Computed values

Compound & Space group & expt. & Functional & Shear modulus of elasticity [GPa] & Elastic modulus [GPa] \\
\hline
CdBe$_{3}$S$_{4}$ & I-42m & - & r2SCAN+rVV10 & 46 & 118 \\
MgHf$_{4}$N$_{2}$S$_{4}$ & P2/m & - & r²SCAN & 70 & 173 \\
Hf$_{2}$GeSb & Cmcm & - & r²SCAN & 53 & 136 \\
CuTaS$_{3}$ & P-1 & - & r²SCAN & 31 & 83 \\
Sn5O6 & P21/c & - & r2SCAN+rVV10 & 29 & 67 \\
Y$_{2}$In$_{12}$Sn$_{10}$PTe$_{23}$ & Imm2 & - & r2SCAN+rVV10 & 18 & 48 \\
Pd3Cu21Ag2Au10 & P4/mmm & - & r²SCAN & 46 & 126 \\
In8 Sb16 Sn4 Tc1 Zn3 & P$\bar{4}$m2 & - & r2SCAN+rVV10 & 21 & 56 \\
CsSc$_{6}$Ir$_{6}$Al$_{2}$Te$_{2}$ & P-4m2 & - & r²SCAN & 45 & 110 \\
Be$_{3}$TeSe$_{2}$ & Cmc2$_{1}$ & - & r2SCAN+rVV10 & 51 & 124 \\
ScAl$_{2}$BO$_{6}$ & Pnma & - & r²SCAN & 114 & 291 \\
WSi$_{2}$ & Cccm & WSi2 (I4/mmm): shear modulus 204 GPa; WSi2 (tetragonal, I4/mmm): Young's modulus 438 GPa & r²SCAN & 190 & 450 \\
Hf$_{4}$Rh$_{3}$Pt$_{9}$ & Pm-3m & - & r²SCAN & 112 & 292 \\
SrLuMgGa$_{2}$S$_{6}$F & P312 & - & r2SCAN+rVV10 & 29 & 74 \\
VRu$_{3}$ & C2/m & - & r²SCAN & 49 & 139 \\
CrSiF$_{6}$ & P-1 & - & r2SCAN+U+rVV10 & 27 & 65 \\
Li2Si2O5 & Ccc2 & Young's modulus 122 GPa (polycrystal, 295 K, ultrasonic resonance); Li2Si2O5 (amorphous): shear modulus 30 GPa & r²SCAN & 53 & 130 \\
La$_{5}$NSe$_{4}$ & C2/m & - & r²SCAN & 41 & 103 \\
BaLa$_{4}$Y$_{3}$Sb$_{3}$Te$_{5}$ & P4/mmm & - & r2SCAN+rVV10 & 31 & 79 \\
Y$_{2}$Pd & I4/mmm & - & r²SCAN & 31 & 81 \\
BaSc$_{4}$GeN$_{3}$ & Cmcm & - & r²SCAN & 45 & 107 \\
Cs$_{5}$Nb$_{12}$O$_{32}$ & P2/m & - & r²SCAN & 23 & 61 \\
Li$_{2}$Mg$_{27}$Zn$_{8}$Hf$_{2}$O$_{40}$ & P1 & - & r²SCAN & 93 & 236 \\
BiTa$_{6}$O$_{10}$(AsO$_{4}$)$_{5}$ & P2 & - & r2SCAN+rVV10 & 68 & 162 \\
Li$_{3}$Ag$_{4}$Cd$_{6}$In$_{7}$S$_{20}$ & I-4 & - & r2SCAN+rVV10 & 15 & 41 \\
Rh & C2/m & Rh (Fm-3m): shear modulus 153 GPa, Young's modulus 372 GPa (298 K) & r²SCAN & 142 & 362 \\
orthorhombic perovskite CaIrO$_{3}$ & - & - & r²SCAN & 72 & 191 \\
ZrGeSi & Fdd2 & - & r²SCAN & 96 & 230 \\
Ir$_{15}$Ga$_{16}$ & R-3m & - & r²SCAN & 77 & 207 \\
LiNiCuSi & F-43m & - & r²SCAN & 71 & 183 \\
Hg$_{4}$Hf$_{5}$N$_{4}$ & R-3m & - & r²SCAN & 28 & 78 \\
OsInGa$_{2}$ & P-42$_{1}$m & - & r2SCAN+rVV10 & 72 & 183 \\